{"formula": "AlO6Sc2Y", "sg": "R3, rhombohedral", "xc": "MACE-MPA-0 (machine-learned potential)", "volume per atom [Å^3/atom]": 11.8}
{"formula": "CNTh", "sg": "C2/m, monoclinic", "xc": "DFT-PBEsol", "volume per atom [Å^3/atom]": 16.5}
{"formula": "CuAu-I ordered In0.5Ga0.5As", "case": "-0.8% isotropic strain within the (001) plane", "xc": "DFT (LDA)", "strain energy per atom [meV atom⁻¹]": 0.930, "average in-plane normal stress (+ tensile, − compressive) [GPa]": -0.786}
{"formula": "C3NZr4", "sg": "Pm-3m, cubic", "xc": "DFT-PBEsol", "volume per atom [Å^3/atom]": 12.5}
{"formula": "MnO2", "sg": "P4_2nm, tetragonal", "xc": "DFT-PBEsol", "me* [mₑ]": 1.24}
{"formula": "Pb2Zr2Se3Te3", "sg": "Amm2", "xc": "DFT-PBE", "remark": "doubtful: the k-mesh, or the interpolation on it, may be too coarse", "mean density of states in a window of roughly ±0.2 eV centred on EF [states/eV per atom]": 0.209}
{"formula": "ilmenite O3SnZn", "case": "ε_biax = +3% in the (0001) plane, all other strains zero", "xc": "DFT (LDA)", "me* [mₑ]": 0.15}
{"formula": "ordered Si2.5Ge0.5N4", "sg": "Pm, monoclinic", "xc": "GFN1-xTB (tight binding)", "volume per atom [Å^3/atom]": 11.6}
{"formula": "ordered Ge0.5Si0.5S2", "sg": "I-4, tetragonal", "case": "uniaxial strain ∥ [001]: +1.5%", "xc": "mBJ", "theoretical smallest direct gap [eV]": 3.321}
{"formula": "MoSSe", "sg": "P3m1", "case": "+1.5% biaxial strain in the (0001) plane", "xc": "DFT-r2SCAN", "theoretical smallest direct gap [eV]": 0.796}
{"formula": "AsSb3Se3Te3", "case": "two-dimensional (2D) nanosheet", "xc": "DFT-r2SCAN", "remark": "doubtful", "IP [eV]": 5.29}
{"formula": "hcp Ti", "case": "-0.8% isotropic strain within the (10-10) plane", "xc": "PET-MAD-S 1.6 (machine-learned potential)", "volume per atom [Å^3/atom]": 17.3, "lab value": "unstrained Ti (P63/mmc): volume = 17.66 Å³/atom (diffraction)"}
{"formula": "YScIn2O6", "sg": "P-3m1", "xc": "DFT-PBE", "remark": "doubtful", "harmonic average of the effective mass of holes over crystal directions [mₑ]": 1.811}
{"formula": "O7ScSi2Y", "sg": "C2, monoclinic", "case": "+1% isotropic strain within the (010) plane", "xc": "GW (G0W0@PBEsol)", "theoretical band gap Eg [eV]": 7.36}
{"formula": "NbO4Ru", "sg": "Cmmm, orthorhombic", "case": "+1.5% shear, axes [001] and [010]", "xc": "DFT-r2SCAN", "mean density of states in a window of roughly ±0.2 eV centred on EF [states/eV per atom]": 0.363, "DOS spin polarization near EF [%]": -68.46, "maximum site-projected spin moment [μ_B]": 0.988}
{"formula": "ordered PbZr0.5Ti0.5O3", "sg": "Pmm2, orthorhombic", "case": "uniaxial strain ∥ [100]: +1.5%", "xc": "DFT-PBE", "theoretical band gap Eg [eV]": 2.24}
{"formula": "HgZnO2", "sg": "P3m1", "case": "on the lattice of CdZnO2", "xc": "DFT-PBEsol", "theoretical band gap Eg [eV]": 0.00}
{"formula": "Li6SiTe8W", "sg": "P-42m, tetragonal", "case": "ε_biax = +1.6% in the (001) plane, all other strains zero", "xc": "PET-MAD-S 1.6 (machine-learned potential)", "strain energy per atom [meV atom⁻¹]": 0.980, "average in-plane normal stress (+ tensile, − compressive) [GPa]": 0.270}
{"formula": "Fe3Ni2", "sg": "C2/m, monoclinic", "case": "+2.4% isotropic strain within the (100) plane", "xc": "CHGNet 0.3.0 (machine-learned potential)", "remark": "doubtful: this method may have relaxed the cell to another structure than the given one", "strain energy per atom [meV atom⁻¹]": 7.200, "average in-plane normal stress (+ tensile, − compressive) [GPa]": 4.351}
{"formula": "AgCo", "sg": "P-6m2, hexagonal", "case": "uniaxial strain ∥ [1-100]: -2.4%", "xc": "EAM (force field)", "strain energy per atom [meV atom⁻¹]": 3.663, "uniaxial stress σ (positive in tension) [GPa]": -3.368}
{"formula": "MoCu5", "sg": "P6322", "xc": "PET-MAD-S 1.6 (machine-learned potential)", "bulk modulus B0 [GPa]": 164}
{"formula": "Hf3Zr2TiN6", "sg": "C2/m", "case": "+2.4% uniaxial strain along [001]", "xc": "DFT-PBEsol", "volume per atom [Å^3/atom]": 11.3}
{"formula": "39R-CSi", "case": "uniaxial strain ∥ [0001]: +1.5%", "xc": "DFT-PBEsol", "harmonic average of the effective mass of holes over crystal directions [mₑ]": 0.715, "strain energy per atom [meV atom⁻¹]": 3.783, "uniaxial stress σ (positive in tension) [GPa]": 7.811, "lab value": "unstrained CSi (4H, P63mc): hole mass = 1 m_e (300 K)"}
{"formula": "bcc Ta", "case": "+1.5% isotropic strain within the (110) plane", "xc": "optB88-vdW", "volume per atom [Å^3/atom]": 18.4, "lab value": "unstrained Ta (Im-3m): volume = 18.06 Å³/atom (diffraction)"}
{"formula": "CuPt-ordered Ga0.5Al0.5As", "sg": "R3m, rhombohedral", "case": "uniaxial strain ∥ [0001]: +1.5%", "xc": "GW (G0W0@PBE)", "theoretical band gap Eg [eV]": 1.64}
{"formula": "CHf3N3V", "sg": "Amm2, orthorhombic", "case": "+3% shear, axes [010] and [001]", "xc": "LAK", "mean density of states in a window of roughly ±0.2 eV centred on EF [states/eV per atom]": 0.277, "DOS spin polarization near EF [%]": 18.89, "maximum site-projected spin moment [μ_B]": 1.919}
{"formula": "ordered PbS0.25Se0.5Te0.25", "sg": "Pm, monoclinic", "xc": "rev-vdW-DF2", "mean bond length between the Pb site and its 3 nearest neighbours [angstrom]": 3.040}
{"formula": "GePd2", "sg": "P6_3/mmc, hexagonal", "case": "at 6 GPa", "xc": "DFT-PBEsol", "mean density of states in a window of roughly ±0.2 eV centred on EF [states/eV per atom]": 0.495}
{"formula": "AlLa2LuO6", "sg": "Pm, monoclinic", "xc": "HSE03", "theoretical band gap Eg [eV]": 4.54}
{"formula": "antiperovskite Sc3InN", "sg": "Pm-3m", "xc": "DFT-PBE", "volume per atom [Å^3/atom]": 17.9, "lab value": "volume = 17.60 Å³/atom (diffraction)"}
{"formula": "Ga2Ta3", "sg": "P4/mbm", "xc": "PET-OMat-S (machine-learned potential)", "volume per atom [Å^3/atom]": 16.7}
{"formula": "chalcopyrite MgSiP2", "sg": "I-42d", "xc": "DFT-PBE", "frequency of the lowest Γ-point optical mode (negative values denote imaginary frequencies) [cm^-1]": 122.0, "mean electronic dielectric constant ε∞": 8.590, "directionally averaged long-wavelength refractive index": 2.931, "lab value": "electronic permittivity = 7.423 (single crystal, in the basal plane, ellipsometry)"}